DFT results

| Formula | Space group | Case | Functional | Result | experimental value |
|---|---|---|---|---|---|
| strontium calcium germanide SrCaGe | #62 | n-type carriers | HSE06 with spin–orbit coupling | thermoelectric power at 600 K and a carrier density of 1e+18 cm⁻³ -458 uV/K; thermoelectric power at 600 K and a carrier density of 1e+19 cm⁻³ -265 uV/K; thermoelectric power at 600 K and a carrier density of 1e+20 cm⁻³ -115 uV/K; thermoelectric power at 600 K and a carrier density of 1e+21 cm⁻³ -73 uV/K | - |
| Bi2NiGeO6 | R3 | at 300 K | r2SCAN+U | cubic anharmonic force as a percentage of the harmonic force at classical thermal displacements 15; four-phonon percentage of the total scattering rate of heat-carrying phonons 7; 100 × κC/(κP + κC) 12 | - |
| 2H-MoS2 | #194 | - | r2SCAN+rVV10 and r2SCAN | main Raman peak position 385 cm^-1; area % of the strongest Raman peak 51; scattering efficiency of the strongest Raman line 2000 ×10⁻⁹ per cm per sr; Raman efficiency summed over all modes 4000 ×10⁻⁹ per cm per sr; directionally averaged high-frequency permittivity 11.70 | electronic permittivity 15.2 (single crystal, in the basal plane, oscillator fit to polarized infrared reflectance) |
| C14H14CoN2O8 | P-1 | - | r2SCAN+rVV10 | high-frequency edge of the phonon DOS 3420 cm^-1; highest zone-centre LO frequency 3420 cm^-1; arithmetic mean of the phonon frequencies 1059 cm^-1; Debye temperature θD from the average phonon frequency 2032 K; maximum phonon gap width Δω_max 1457 cm^-1; E_ZPE 197.0 meV atom⁻¹ | - |